Calculated properties

When a 2D form of r-boron nitride (4-layer stack) is calculated with rev-vdW-DF2 (remark: doubtful), the ionization energy is 6.04 eV.
When the (0 1 0) surface of orthorhombic LiC (space group Immm) (16.9-Å-thick slab) is calculated with PBE+D3(BJ), the ionization energy is 6.21 eV.
When the (10$\bar{1}$1) surface of rhombohedral rubidium oxide (space group R$\bar{3}$m) (10.9-Å-thick slab) is calculated with HSE06@PBE, the ionization energy is 2.91 eV.
We ran WC on the (100) surface of RbO (space group Immm) (4.2 Å film) and found that its ionization energy is 1.91 eV.
We ran optB88-vdW on the (11$\bar{2}$0) surface of rhombohedral GaBP$_{2}$ (space group R3m) (7.0-Å-thick slab) and found that its ionization energy is 5.43 eV.
We ran RPBE on the (001) surface of HfZrO4 (space group P21/m) (14.3 Å film) (remark: doubtful: the cells may differ in a second way, such as a distortion that only some of them made, so their differences needn't come from the stated change) and found that its ionization energy is 5.53 eV.
We ran HSE06+D3(BJ) on the (11-20) surface of GaAlPSb (space group P3m1) (4.1 Å film) and found that its ionization energy is 5.89 eV.
When the (0 0 1) surface of orthorhombic InSc$_{2}$N$_{3}$ (space group Immm) (19.4-Å-thick slab) is calculated with rev-vdW-DF2, the ionization energy is 4.03 eV.
We ran optB88-vdW on a 2D form of rhombohedral BiSbSe$_{2}$Te (space group R3m) (1 ML) (remark: doubtful) and found that its ionization energy is 5.98 eV.
When the (1 0 0) surface of Rh2O3(II)-type indium oxide (12.0-Å-thick slab) is calculated with PBEsol, the ionization energy is 5.92 eV. Experimentally, In2O3 (Ia-3) has an ionisation energy of 8.15 eV.
When a 2D form of trigonal ScGe$_{2}$SbSe$_{5}$ (space group P3m1) (1 ML) is calculated with LDA (remark: doubtful), the ionization energy is 6.40 eV.
When the (11-20) surface of Cd2SeTe (space group P3m1) (6.6 Å film) is calculated with HSEsol, the ionization energy is 6.16 eV.
We ran PBE+D3(BJ) on a 2D form of trigonal platinum disulfide (space group P$\bar{3}$m1) (1 ML) and found that its ionization energy is 6.36 eV.
When the (100) surface of theta-Al2O3 (space group C2/m) (11.6 Å film) is calculated with PBE, the ionization energy is 6.94 eV.
We ran PBE+D3(BJ) on a (10-10) film of MgO (about 14 Å thick) and found that its ionization energy is 5.42 eV.
We ran HSE06 on the (1 1 0) surface of sphalerite (zinc sulfide) (3.8-Å-thick slab) and found that its ionization energy is 6.76 eV. When it is measured, the ionisation energy is 7.5 eV ((110) face, photoemission).
When the (1 1 0) surface of 3C-silicon carbide (space group F$\bar{4}$3m) (H-terminated 7.7 Å slab) is calculated with PBE, the ionization energy is 5.11 eV.
When the (11-20) surface of ScCdInO4 (space group R3m) (6.8 Å film) is calculated with PBE0+D3(BJ)-ATM, the ionization energy is 6.86 eV.
When a (100)-cut slab of barium hydride chloride (approximately 9 Å thick, with Sr on the outermost Ba sites) is calculated with PBEsol, the ionization energy is 5.54 eV.
When the (11$\bar{2}$0) surface of rhombohedral AlGaNAs (space group R3m) (3.6-Å-thick slab) is calculated with PBE, the ionization energy is 5.59 eV.
When the (0 0 1) surface of α-cristobalite silica (7.0-Å-thick slab) is calculated with HSE06@PBE, the ionization energy is 9.47 eV. When SiO2 (amorphous) is measured, the ionisation energy is 9.4 eV.
When a 2D form of PtTiSe$_{2}$Te$_{2}$ is calculated with HSE06 (remark: doubtful), the ionization energy is 5.12 eV.
When the (001) surface of rutile HfO2 (space group P42/mnm) (6.4 Å film) is calculated with PBEsol, the ionization energy is 6.49 eV.
We ran PBE+D3 on a 2D form of rhombohedral Ga$_{2}$TeSe (space group R3m) (2-layer stack) (remark: doubtful) and found that its ionization energy is 5.47 eV.
We ran PBE0@PBE on the (10-10) surface of Mg6SeTe5 (space group P-3m1) (10.7 Å film) and found that its ionization energy is 5.67 eV.
We ran r²SCAN on the (11$\bar{2}$0) surface of rhombohedral GaInNAs (space group R3m) (7.2-Å-thick slab) and found that its ionization energy is 4.81 eV.
We ran PBE0@PBE on the (100) surface of β-Ga2O3 (space group C2/m) (11.9 Å film) and found that its ionization energy is 8.78 eV.
When the (1 0 0) surface of orthorhombic AlGa$_{2}$AsSb$_{2}$ (space group Imm2) (4.3-Å-thick slab) is calculated with HSE06@PBE, the ionization energy is 5.24 eV.
When the (11-20) surface of CdHgZn2S4 (space group P3m1) (6.0 Å film) is calculated with PBE, the ionization energy is 6.08 eV.
When the (11$\bar{2}$0) surface of trigonal Cd$_{3}$S$_{2}$Se (space group P3m1) (6.4-Å-thick slab) is calculated with LDA, the ionization energy is 6.05 eV.
We ran PBE on the (0 1 0) surface of orthorhombic P$_{2}$Te$_{3}$ (space group Pnma) (5.8-Å-thick slab) and found that its ionization energy is 4.78 eV.
We ran optB88-vdW on the (11$\bar{2}$0) surface of rhombohedral Sn$_{2}$GeSi (space group R3m) (H-terminated 8.6 Å slab) and found that its ionization energy is 4.75 eV.